First-principles data

According to PET-OMAD-S (machine-learned potential), Cd<sub>3</sub>Be<sub>3</sub>SSe<sub>5</sub> (P3m1, #156) has a formation energy of -0.6 eV per atom.

According to DFT-PBE, Cs2NaInF6 (Fm-3m) has a mean electron effective mass of 0.57 electron masses.

At the RPBE level, CaF2-type nickel disilicide (-2.4% uniaxial strain parallel to [001]) shows a computed band gap of 0.0 eV.

At the DFT (LDA) level, β-indium(III) selenide shows a volume of 24 Å³ per atom. Experiment gives it a volume of 27.85 Å³/atom (diffraction).

According to PET-OMat-S (machine-learned potential), TaMoN<sub>2</sub> (tantalum molybdenum nitride) (P3m1, #156) has a volume of 13 Å³ per atom.

At the DFT-PBE level, Pd<sub>5</sub>NiTe<sub>6</sub> (palladium nickel telluride) (P-3m1, #164) shows a volume of 21 Å³ per atom.

At the DFT-PBEsol level, MnFePd6 (P4/mmm) shows a density of states within about 0.2 eV of the Fermi level of 0.745 states/eV per atom, a spin polarisation near the Fermi level of -10.19 % and a largest spin moment on one atom of 3.824 μB.

At the revPBE level, AuMg<sub>4</sub>As<sub>3</sub> (gold magnesium arsenide) (P-6m2, #187) shows a density of states within about 0.2 eV of the Fermi level of 0.288 states/eV per atom.

According to DFT (LDA), WSnSe<sub>4</sub> (tungsten tin selenide) (P-6m2, #187) has a density of states within about 0.2 eV of the Fermi level of 0.312 states/eV per atom.

According to PBE+D3(BJ), Al<sub>2</sub>SeS (P3m1, #156) (P3m1 ordered phase, 33% dissimilar pairs) has an energy relative to the P-6m2 order with 33% unlike pairs of 0.069 meV/atom.

According to DFT-PBE, FeCo<sub>2</sub>Ni intermetallic (P4/mmm, #123) (+1% uniaxial strain parallel to [100]) has a net magnetic moment of 1.5 μB per atom.

According to PET-MAD-S 1.6 (machine-learned potential), BAlP<sub>2</sub> (P-4m2, #115) has a bulk modulus of 102 GPa.

According to DFT-PBEsol, ZrTiSi<sub>4</sub> (zirconium titanium silicide) (F222, #22) ((010) biaxial strain, ε = +0.8%) has a density of states within about 0.2 eV of the Fermi level of 0.355 states/eV per atom, an energy relative to the unstrained cell of 2.249 meV/atom and a mean in-plane stress, positive in tension of 3.289 GPa.

At the PET-OMat-S (machine-learned potential) level, Ti<sub>4</sub>V<sub>2</sub>CN (P-3m1, #164) shows a lowest optical phonon at the zone centre (negative if imaginary) of 45.13 cm⁻¹.

According to DFT (r2SCAN), PbSi2Ge3 (C2221) (remark: doubtful: the gap is so narrow that the bands may be crossed or inverted) has a computed band gap of 0.1 eV.

According to DFT-PBEsol, NaMnH<sub>4</sub> (sodium manganese hydride) (Cmmm, #65) has a density of 2.285 g/cm³, a mean distance to the nearest neighbour of 1.737 Å, a lattice constant a of 6.468 Å, a lattice constant b of 6.772 Å, a lattice constant c of 2.719 Å and a mean distance from the H site to its first shell of neighbours of 1.691 Å.

At the PET-OMat-S (machine-learned potential) level, alpha-magnesium bismuthide shows an elastic constant C44 of 13.55 GPa, a Poisson's ratio (Hill average) of 0.355, a longitudinal speed of sound in a polycrystal of 3.112 km/s, a transverse speed of sound in a polycrystal of 1.475 km/s and an elastic Debye temperature of 161.5 K. When it is measured, the longitudinal speed of sound is 3.12 km/s (polycrystal, resonant ultrasound spectroscopy), the transverse speed of sound is 1.522 km/s (polycrystal, resonant ultrasound spectroscopy) and the Debye temperature is 175 K (single crystal, calorimetric, T^3 term of low-temperature heat capacity).

According to DFT-PBE, CO2 (P6222) has a volume of 8 Å³ per atom. As measured, CO2 (Pa-3) has a volume of 14.82 Å³/atom (150 K, diffraction).

According to HSE06@PBE, Cd4Mg3ZnTe8 (I-4m2) has a computed band gap of 2.0 eV.

According to GFN1-xTB (tight binding), Ag3Cl2Br (I4/mmm) has a bulk modulus of 58 GPa.

At the DFT-PBE level, manganese sulfide (MnS) (P6<sub>3</sub>/mmc, #194) (-2.4% strain along the [11-20] axis, no transverse cell relaxation) shows a net magnetic moment of 0.0 μB per atom.

At the DFT-PBEsol level, CoAgSn<sub>8</sub> intermetallic (C222, #21) shows a density of 7.960 g/cm³, a mean distance to the nearest neighbour of 2.683 Å, a lattice constant a of 6.421 Å, a lattice constant b of 11.35 Å, a lattice constant c of 6.392 Å and a mean distance from the Ag site to its 8 nearest neighbours of 2.883 Å.

At the DFT (LDA) level, hexagonal silver oxide (P-3m1, #164) shows a density of states at the Fermi level of 0.686 states/eV per atom and a mean Fermi velocity of 3.643 10⁵ m/s.

At the DFT-PBEsol level, HfV intermetallic (Pm-3m, #221) (remark: not the ground state; doubtful) shows a volume of 17 Å³ per atom.

At the PET-OMat-S (machine-learned potential) level, a 2D slab of CaCdCl<sub>4</sub> (calcium cadmium chloride) (in-plane uniaxial ε = +3%, ⊥ shortest lattice translation, other dimensions kept constant) shows an energy relative to the unstrained cell of 2.970 meV/atom and a uniaxial stress, positive in tension of 0.674 N/m.

According to PET-MAD-S 1.6 (machine-learned potential), Mg<sub>3</sub>GaP (magnesium gallium phosphide) (Pm-3m, #221) has a bulk modulus of 45 GPa.

According to DFT (r2SCAN), a 2D slab of tantalum disulfide (TaS<sub>2</sub>) has a computed band gap of 0.0 eV.

According to DFT (LDA), a sheet of GeBiInTe4 (+0.5% biaxial strain in its plane) has a mean electron effective mass of 0.24 electron masses.

According to RPBE, HfTa<sub>3</sub> intermetallic (P-6m2, #187) has a volume of 20 Å³ per atom.

At the DFT (LDA) level, Cu<sub>2</sub>NiTi<sub>3</sub>S<sub>8</sub> (copper nickel titanium sulfide) (R-3m, #166) ((0001) biaxial strain, ε = -1.6%) shows a net magnetic moment of 0.0 μB per atom.

According to PBE+D3(BJ), TiSn<sub>2</sub>S<sub>2</sub>Se<sub>4</sub> (P3m1, #156) (+1% uniaxial strain parallel to [11-20]) has a lattice constant a of 3.678 Å, a lattice constant c of 17.66 Å, a density of 5.307 g/cm³, a mean distance to the nearest neighbour of 2.616 Å, a shortest distance from S to its first shell of neighbours of 2.580 Å and a longest distance from S to its first shell of neighbours of 2.594 Å.

According to DFT (LDA), MnAu (Pm-3m) (remark: not the ground state) has a volume of 15 Å³ per atom.